Computed values

a learned potential, on slabs that it relaxed and DFT didn't predicts that gadolinium scandate (Pnma) (face: (1 0 1)) has a weighted surface energy ⟨γ⟩ from the Wulff construction (slabs optimised with an ML potential, not with DFT) of 1.58 J/m2, an area fraction of the dominant facet family in the Wulff shape (MLIP-relaxed slabs, no DFT relaxation) of 57 %, a flatness of the Wulff construction from slabs optimized with a machine-learned interatomic potential and not with DFT of 1, a Wulff shape elongation (MLIP-relaxed slabs, no DFT relaxation) of 1.07, an ECS sphericity from MLFF-relaxed slabs without DFT relaxation of 0.933 and a relative area of the {101} form in the equilibrium morphology (slabs optimised with a machine-learning force field, not by DFT) of 0.00 %. RPBE gives a (10-10) slab of Hf-Ru-Al compound Hf2RuAl3 (P63/mmc) a H adsorption energy (RPBE) of -0.877 eV. r²SCAN+D4 gives Sb2AsS2 (C2/m) (metal: Li, role: anode) an average potential for lithium uptake down to 0.05 V of 1.32 V, a specific capacity for lithium down to 0.05 V of 911 mAh/g and a ΔV/V (Li half-cell, discharged to 0.05 V) of 152 %. r²SCAN predicts that scandium gallium oxide (Sc3GaO6) (R-3) has an elongation of the equilibrium crystal habit of 1.001, an ECS flatness of 1, a surface area fraction of the dominant form on the equilibrium crystal shape of 36 %, a mean surface energy of the equilibrium morphology of 1.46 J/m2, a 5 nm particle formation energy of -3.271 eV/atom and a sphericity (Wulff construction) of 0.93. HSE gives β-digallium triselenide (Cc) a calculated minimum direct energy gap of 2.14 eV and a calculated band-gap energy (incl. SOC) of 2.08 eV. Experimentally, it has a band gap of 1.98 eV (β, 300 K, electrical) and a band gap of 2.28 eV (optical absorption edge). HSE predicts that a neutral O vacancy in LaZrSbO6 (P312) (O-rich) has a formation energy of 3.9 eV. r²SCAN predicts that yttrium aluminum silicide (YAlSi) (Cmcm) has a magnetic moment of 0.0 Bohr magnetons per atom. HSE predicts that strontium iridium oxide (Sr3Ir2O7) (P2/c) has a calculated band gap of 1.3 eV. As measured, Sr3Ir2O7 (tetragonal Ruddlesden-Popper n=2, Ccce) has a band gap of 0.13 eV (quoted earlier experiment). r²SCAN gives zirconium cobalt silicide (ZrCoSi) (Imm2) an E_form of -0.7 eV/atom. r²SCAN gives a neutral carbon vacancy (Vac_C) in V3GeC2 (P63/mmc) a vacancy-induced Δμ_tot of 0.71 Bohr magnetons. r²SCAN predicts that titanium tin oxide (Ti2SnO6) (P42/mnm) has a self-trapping energy EST of a hole of 0.19 eV, a STH level depth of 1.19 eV and a depth of the self-trapped hole level on O of 1.19 eV. r²SCAN gives the Ca-Pd-Ga compound Ca2Pd4Ga3 (Cmce) an E_form of -0.8 eV/atom. r²SCAN predicts that the Sr-Pt-Ga compound Sr3Pt2Ga (Pnma) has a density of 7.02 g/cm^3, an energy above the convex hull of competing phases of 20 meV per atom, an E_coh of 4.07 eV/atom and a Fermi-level density of states of 0.54 per eV per atom. the study of a defect (r²SCAN+rVV10, against HSE06's band edges) gives an arsenic-on-selenium substitution (AsSe) in neodymium silver selenide (Nd5AgSe8) (I-4) a ΔHf of the defect at EF = E_VBM + Eg/2 in its most favorable growth limit of 1.47 eV. r²SCAN gives a (221) slab of samarium gallium oxide (Sm3GaO6) (Cmc21) (remark: may be polar) a surface formation energy of 1.2 J/m2. r²SCAN predicts that a (11-20) slab of Zr-Ti compound Zr4Ti3 (P63/m) has a surface formation energy of 1.9 J/m2. r²SCAN predicts that a (110) slab of Sc-Ag compound ScAg4 (I4/m) has a surface formation energy of 1.3 J/m2. optB88-vdW predicts that ordered Ta2Se0.5S0.5 (P4mm) has an E_form of -0.5 eV/atom. r²SCANh gives a neutral oxygen vacancy (VO) in lithium nickel tin oxide (LiNiSnO4) (Imma) (under oxygen-rich conditions) a formation energy of 2.1 eV. r²SCAN predicts that the (120) surface of Cu8Ga7AsO16 (C2/m) has an ionization energy of 4.8 eV. r²SCAN+U, scaled to measurement predicts that MgCdS2 (P-4m2) has a r²SCAN+U emission energy Eem of Mn²⁺ of 2.21 eV. r²SCAN gives Ti4GeN3 (P63/mmc) a density of 5.73 g/cm^3, an energy above the convex hull of competing phases of 10 meV per atom, an E_coh of 6.24 eV/atom and a Fermi-level density of states of 0.45 per eV per atom. r²SCAN+rVV10 gives rhodium tungsten selenide (RhW7Se16) (Amm2) a calculated band gap of 0.0 eV. r²SCAN predicts that scandium molybdenum germanide (ScMoGe) (P-62m) (remark: the magnetic order is undecided) has a magnetic moment of 0.3 Bohr magnetons per atom. HSE predicts that CuHg2AlS4 (I-4) has a calculated minimum direct energy gap of 1.38 eV and a calculated band-gap energy (incl. SOC) of 1.37 eV. HSE06+D3 predicts that Cs2Ag2ZrTe4 (C222) has a calculated band gap of 1.8 eV. r²SCAN predicts that Zn3SeS2 (Cc) has a magnetic moment of 0.0 Bohr magnetons per atom. r²SCAN predicts that L11 NiCu (10-14) has a surface formation energy of 2.2 J/m2. r²SCAN+rVV10 gives lutetium tantalum oxide (LuTa3O9) (P21/m) an E_form of -3.3 eV/atom. r²SCAN gives a (010) slab of titanium tin oxide (TiSnO4) (Cmmm) an E_ads of H2O (r2SCAN) of -1.15 eV. r²SCAN0 predicts that Ba24Si7O36(AsO4) (I-4m2) (remark: the magnetic order is undecided) has a maximum on-site magnetic moment of 0.16 Bohr magnetons and a magnetic polarization J of 0.01 T. r²SCAN+U predicts that RbK2CrO4 (Fmm2) has an E_form of -2.0 eV/atom.